Computed values

[DFT (r2SCAN)] copper(I) orthovanadate (I4̄2m, No. 121): cell volume per atom = 11.5 Å^3/atom
[r2SCAN+rVV10] OsBeSi (I4mm, No. 107): magnetic moment per atom = 0.00 Bohr magnetons per atom
[G0W0 from PBEsol] Mn3Fe4Co8Ga (Pm-3m): PBEsol+G0W0 quasiparticle lifetime of electrons 2 eV above the Fermi level = 4.3 fs, electron inelastic mean free path at 2 eV (G0W0 on top of PBEsol) = 1.2 nm, electron inelastic mean free path at 5 eV (G0W0 on top of PBEsol) = 1.1 nm, τh at 2 eV (G₀W₀, PBEsol starting point) = 4.4 fs, hole inelastic mean free path at 2 eV (G0W0 on top of PBEsol) = 0.6 nm, ratio of majority-spin to minority-spin electron inelastic mean free paths at 2 eV (G0W0 on PBEsol) = 19.4
[hybrid DFT (HSE06)] Pb₃Sb₄O₉ (R3, No. 146): theoretical bandgap = 3.04 eV
[r2SCAN+rVV10] GeSiF₆ (C2/c, No. 15), (101̄)-oriented surface: specific surface energy = 0.36 J/m^2
[DFT (r2SCAN)] Ta₄GeSi₇ (P3₂12, No. 153): current spin polarization (I_maj − I_min)/(I_maj + I_min) = 0.00 %, minimum directional plasma frequency = 2.84 eV, ħω_p (largest principal component) = 3.62 eV, ρ0λ = 23.3 10⁻¹⁶ Ω m², resistivity–mean free path product along the most favorable axis = 23.3 10⁻¹⁶ Ω m², resistivity–mean free path product along the least favorable axis = 23.4 10⁻¹⁶ Ω m²
[Boltzmann equation in r2SCAN] cubic yttrium oxide fluoride (F4̄3m, No. 216), temperature: 300: avg. lattice thermal conductivity (LTC) at 300 K with the r2SCAN meta-GGA = 13.8 W m⁻¹ K⁻¹, worst-direction phonon thermal conductivity kph at 300 K (Boltzmann transport, r2SCAN) = 13.76 W m⁻¹ K⁻¹, ratio of maximum to minimum directional lattice thermal conductivity at 300 K from the Boltzmann transport equation with the r2SCAN functional = 1.00, average phonon linewidth-to-frequency ratio at 300 K from the Boltzmann transport equation with r2SCAN = 2.40 %, relative coherence contribution to the lattice thermal conductivity at 300 K (BTE, r2SCAN) = 3.00 %
[strained cells' levels (r2SCAN, without spin-orbit coupling)] SnGe₂Si (I4̄2d, No. 122): hole deformation potential Ξh = 2.4 eV
[r2SCAN+rVV10] scandium monotelluride (Fm3̄m, No. 225): formation enthalpy = -1.29 eV/atom
[r2SCAN+U+rVV10] V2O5 (P4/n): cell volume per atom = 12.1 Å^3/atom; vs measured: V2O5 (Pmmn): volume = 12.80 Å³/atom (292 K, diffraction)
[hybrid DFT (HSE06)] Mg₆MnO₈ (Fm3̄m, No. 225), temperature: 300: fraction of the scattering of heat-carrying phonons arising from four-phonon (4ph) processes in an HSE06 Boltzmann transport calculation at 300 K = 3.7 %, thermal-conductivity-weighted median phonon mean free path at 300 K from HSE06 BTE calculations = 41.6 nm, HSE06 gain in phonon thermal conductivity at 300 K on removing isotope scattering = 3.3 %
[r2SCAN+rVV10] Tl₂CdSiTe₄ (I4̄2m, No. 121): magnetic moment per atom = 0.00 Bohr magnetons per atom
[r2SCAN+rVV10] Sr6Sn2NF (Fm-3m): shear modulus = 35 GPa, Young's modulus (Y) = 83 GPa
[r2SCAN+rVV10] BeAl2SiN4 (I-4), temperature: 300, grain: 20: lattice thermal conductivity along the c axis at 300 K (BTE, r2SCAN) = 129.92 W m⁻¹ K⁻¹
[DFT (r2SCAN)] PdGaO₂ (P6₃/mmc, No. 194), (101̄0)-oriented surface: workfunction = 5.20 eV
[DFT (r2SCAN)] Li2BC11 (Pmm2): formation enthalpy = -0.10 eV/atom
[r2SCAN+rVV10] 2H-niobium(IV) telluride: K0 = 33 GPa
[hybrid DFT (HSE06)] Zn3Al2Ge3P8 (P-4): theoretical direct gap Eg^dir = 1.94 eV
[r2SCAN+rVV10] Ba₂ZrTe₂Se₂ (Pbam, No. 55), (201)-oriented surface: E_vac − E_VBM = 4.48 eV
[AMSET without the carriers' screening of phonons (r2SCAN's bands fitted to HSE06's, with spin-orbit coupling)] MgHgZn₂Se₄ (I4̄2m, No. 121): fraction of hole scattering due to polar phonons in the pure crystal at 600 K = 96 %, AMSET peak σS² along the most favorable axis divided by σS² along the least favorable axis at equal p-type doping and 600 K = 1.1, doping-optimised p-type AMSET power factor along the most favourable axis at 600 K = 9.1 μW/(cm K²), hole conductivity σp from AMSET (10¹⁹ holes/cm³, 600 K) = 13 S/cm, AMSET-calculated mobility at 600 K for a hole concentration of 10¹⁹ cm⁻³ = 8 cm²/Vs
[DFT (r2SCAN)] HfAl₄C₄ (P6₃mc, No. 186), (202̄1)-oriented surface (remark: may be polar): specific surface energy = 2.08 J/m^2
[DFT (r2SCAN)] spinel ZnSc₂O₄: K0 = 165 GPa
[Boltzmann equation in r2SCAN] Pt₃SnO₈ (P2/m, No. 10), temperature: 300: avg. lattice thermal conductivity (LTC) at 300 K with the r2SCAN meta-GGA = 42.9 W m⁻¹ K⁻¹, worst-direction phonon thermal conductivity kph at 300 K (Boltzmann transport, r2SCAN) = 35.20 W m⁻¹ K⁻¹, ratio of maximum to minimum directional lattice thermal conductivity at 300 K from the Boltzmann transport equation with the r2SCAN functional = 1.56, average phonon linewidth-to-frequency ratio at 300 K from the Boltzmann transport equation with r2SCAN = 0.50 %, relative coherence contribution to the lattice thermal conductivity at 300 K (BTE, r2SCAN) = 0.49 %
[DFT (r2SCAN)] orthorhombic CuGeO3 (Pmma): cell volume per atom = 12.2 Å^3/atom; vs measured: volume = 11.98 Å³/atom (diffraction)
[r2SCAN+rVV10] oxygen difluoride (Imm2, No. 44): cell volume per atom = 13.9 Å^3/atom
[hybrid DFT (HSE06)] Nd₂BeO₄ (P2₁/c, No. 14) (remark: 4f levels left out): theoretical bandgap = 5.53 eV
[DFT (r2SCAN)] NaNiVO₄ (R3̄, No. 148): K0 = 79 GPa
[r2SCAN, at 300 K with vibrations] Cu₃Mg₂SbO₆ (R3̄c, No. 167): phonon-corrected volume V at 300 K from the r2SCAN meta-GGA = 11.98 Å^3/atom
[derived from AMSET without the carriers' screening of phonons (r2SCAN's bands fitted to HSE06's, with spin-orbit coupling), and from the phonons' Boltzmann equation (r2SCAN+rVV10)] BaCeAs₂ (Fd3̄m, No. 227), temperature: 600, bands: hse06, carriers: holes, doping: 19: p-type zT_max at 600 K with κ_lat extrapolated from 300 K = 0.36
[r2SCAN+rVV10] Bi₂Mo₃Te₃ (C2/m, No. 12): shear modulus = 12 GPa, Young's modulus (Y) = 32 GPa
[r2SCAN+rVV10] Li₁₂B₂P₃O₄(PO₄)₃ (P2₁, No. 4): formation enthalpy = -2.29 eV/atom
[DFT (r2SCAN)] LaGa₃O₆ (C2/c, No. 15), (221̄)-oriented surface: specific surface energy = 0.88 J/m^2